DFT results

compound & symmetry & case & lab value & theory & remark & result \\
\hline
stannite Cu₂HgSiTe₄ & - & - & - & B1WC & - & calculated widest gap near the Fermi level 1.057 eV; calculated gap between filled and empty levels 1.057 eV \\
HfZrTi₄N₆ & No. 8 & - & - & WC & - & density of states within about 0.4 eV of the Fermi level 0.392 states/eV per atom; energy of mixing from HfTi2N3 and ZrTi2N3 in the C2/m structure 0.455 meV/atom \\
Hf₃Zr₂N₄ (110) & No. 12 & 12.1-Å-thick slab & - & TM & - & density of states within about 0.2 eV of the Fermi level 0.511 states/eV per atom \\
Sn₄S₄Se₃Te & No. 6 & neutral interstitial lithium, 24-site supercell & - & rev-vdW-DF2 & - & density of states within about 0.4 eV of the Fermi level 0.192 states/eV per atom \\
Mg₇CuPb₄ & No. 227 & distant pair & - & vdW-DF3-opt2 & - & density of states within about 0.4 eV of the Fermi level 0.231 states/eV per atom \\
Lu2PbCl2 & R-3m & - & - & vdW-DF-cx & - & calculated band gap 0.0 eV \\
Li₈Be₄Sn₃Ge & No. 215 & - & - & HSEsol & doubtful: it includes the strain energy of another functional's geometry & energy of mixing from Li2BeSn and Li2BeGe in the F-43m structure 9.027 meV/atom \\
Mg2ZnO3 & Cmmm & - & - & PBEsol & - & formation energy -2.3 eV/atom \\
Cu₂MoCl₆ & No. 148 & 2D sheet, thickness 1 layer & - & PBEsol+DMFT & - & largest lasting moment of a d shell in the paramagnet 2.229 μB; largest instantaneous moment of a d shell 2.628 μB \\
K₃CrH₆ (110) & No. 225 & 11.9-Å-thick slab & - & PBEsol & - & surface energy 0.4 J/m2 \\
InAlSb2 & Pm & Ga substituting for In (site 3 of 3), 1 in 12 & - & HSE06 & - & substitution energy 0.0 eV \\
CrIrCo₂ (001) & No. 63 & 6.0-Å-thick slab & - & PBEsol & doubtful & mean distance to the nearest neighbour 2.443 Å; distance between the film's outermost nuclei 4.007 Å; shortest distance between two atoms 2.428 Å \\
cobalt digermanide & - & (100)-oriented slab, ≈7 Å thick, Co → Pt substitution at the outermost Co sites & - & HSE06 & - & density of states within about 0.2 eV of the Fermi level 0.369 states/eV per atom \\
RuCo₂Ni₂Al₅ (010) & No. 38 & 4.0-Å-thick slab & - & HSE06 & doubtful: it includes the strain energy of another functional's geometry & surface energy 2.0 J/m2 \\
Ti6RuFe & I4/mmm & (100) surface, 6.3 Å film & - & HSE06 & - & work function 4.2 eV \\
Ir₂Ni₁₀CuAu₃ & No. 47 & - & - & r2SCAN & doubtful & net magnetic moment 0.5 μB/atom \\
Mo2IrCo & P4/mmm & - & - & r2SCAN & - & density of states within about 0.2 eV of the Fermi level 0.617 states/eV per atom; mean Fermi velocity 5.272 10⁵ m/s \\
LaCoC₂ & No. 9 & manganese dopant on a cobalt site, 1 of 8 replaced & - & r2SCAN & - & lattice constant a 5.476 Å; lattice constant b 5.480 Å; lattice constant c 7.439 Å; mean distance from the doped site to its 4 nearest neighbours 2.043 Å; change in volume per atom 0.959 % \\
Ag₄Al₃InSe₈ & No. 5 & - & - & HSE06 & - & mean distance from In to its 4 nearest neighbours 2.585 Å; mean distance from Al to its 4 nearest neighbours 2.403 Å \\
CsVMo₂O₈ & No. 147 & tungsten dopant on a molybdenum site, 1 of 6 replaced & - & r2SCAN & - & lattice constant a 5.709 Å; lattice constant c 8.039 Å; mean distance from the doped site to its 4 nearest neighbours 1.776 Å; change in volume per atom 0.636 % \\
perovskite InCrO₃ (001) & - & 5.2-Å-thick slab & - & HISS & not the ground state & largest spin moment on one atom 2.556 μB \\
chalcopyrite InGaSb₂ (110) & - & 6.7-Å-thick slab & - & r2SCAN & - & electron affinity 4.4 eV \\
CoAl₆Ge₂ (101̄0) & No. 189 & 23.0-Å-thick slab & - & LDA & - & calculated band gap 0.0 eV \\
HfGeSe & No. 129 & - & a = 3.69, c = 8.2 Å (diffraction) & r2SCAN & - & lattice constant a 3.714 Å; lattice constant c 8.194 Å \\
AgCu₂I₄ & No. 111 & zinc dopant on a copper site, 1 of 8 replaced & - & HSE06 & - & density of states within about 0.4 eV of the Fermi level 0.548 states/eV per atom \\
LaZnPO (101) & No. 129 & 10.9-Å-thick slab & - & HSEsol+SOC & - & electron affinity 1.4 eV \\
Co₃Ni (112̄0) & No. 166 & 6.1-Å-thick slab & - & vdW-DF-C09 & - & net magnetic moment 1.5 μB/atom \\
V5Se8 & C2/m & neutral Se-on-V antisite (site 1 of 3), 26-atom cell & - & PBEsol & - & density of states within about 0.4 eV of the Fermi level 0.677 states/eV per atom; spin polarisation near the Fermi level 13.98 %; net spin moment of the cell 3.095 μB; largest spin moment on one atom 1.403 μB \\
TiAl₂ & No. 65 & silver dopant on a titanium site, doped with 12.5% silver & - & mBEEF & - & density of states within about 0.4 eV of the Fermi level 0.431 states/eV per atom \\
Cs₂KRhCl₆ & No. 225 & barium dopant on a potassium site, 1 of 4 replaced & - & r2SCAN & - & calculated widest gap near the Fermi level 1.512 eV; calculated gap between filled and empty levels 0.000 eV \\
La2Pt6PdB & R-3m & Ni substituting for Pt, 1 in 24 & - & PBEsol & - & density of states within about 0.4 eV of the Fermi level 0.510 states/eV per atom \\
La₂Pt₂In & No. 127 & - & - & HSE03 & - & calculated band gap 0.0 eV \\